Compound, Space group, Theory, Result, expt.
Mg₄W₂O₉, C2/c, r²SCAN+U, opposite-spin valence band edge below the VBM 2.67 eV; spin splitting between the conduction band edges 0.40 eV, -
Li₂MnTi₂S₆, C2/m, DFT-HSE06, calculated lowest direct bandgap 1.08 eV, -
BaNi12B6, R-3m, DFT-r2SCAN, atomic volume 10.4 Å3/atom, volume = 10.65 Å³/atom (diffraction)
Fe6Ni5Zn, Cmmm, DFT-r2SCAN, per-atom electron population of the occupied Fe(3d) states 6.7; normalized first moment of the occupied Fe 3d projected density of states about EF -2.97 eV; per-atom electron population of the occupied Ni(3d) states 8.8; normalized first moment of the occupied Ni 3d projected density of states about EF -2.40 eV; per-atom electron population of the occupied Zn(3d) states 9.9; normalized first moment of the occupied Zn 3d projected density of states about EF -7.68 eV, -
ScTaRh6, Fm-3m, DFT-r2SCAN, 11 component of the elastic stiffness tensor in Voigt notation 368 GPa; 12 component of the elastic stiffness tensor in Voigt notation 185 GPa; 44 component of the elastic stiffness tensor in Voigt notation 172 GPa, -
Ca2NiIO6, P21/c, r²SCAN+U, main component Vzz of the EFG tensor at Ca -2.35 ×10²¹ V/m²; η of the EFG at Ca 0.26; absolute value of eQV_zz/h at the calcium nucleus 2.31 MHz; max. NQR freq. (Ca) 0.492 MHz; main component Vzz of the EFG tensor at Ni -0.62 ×10²¹ V/m²; η of the EFG at Ni 0.53, -
Ti₄Ta₂C₃As₃, C2/c, DFT-r2SCAN, intraband plasma frequency 3.02 eV; RMS Fermi velocity 3.74 ×10⁵ m/s; interconnect figure of merit ρλ 20.8 ×10⁻¹⁶ Ω m²; lowest Drude plasma frequency 2.55 eV; Drude plasma energy (maximum over directions) 3.24 eV; resistivity–mean free path product along the best axis 17.5 ×10⁻¹⁶ Ω m², -
TlAgTeBr6, P312, r²SCAN+rVV10 shifted to the HSE06 gap, refractive index at 589 nm (E ⊥ c) 2.60; refractive index along the c axis at 589 nm 2.55, -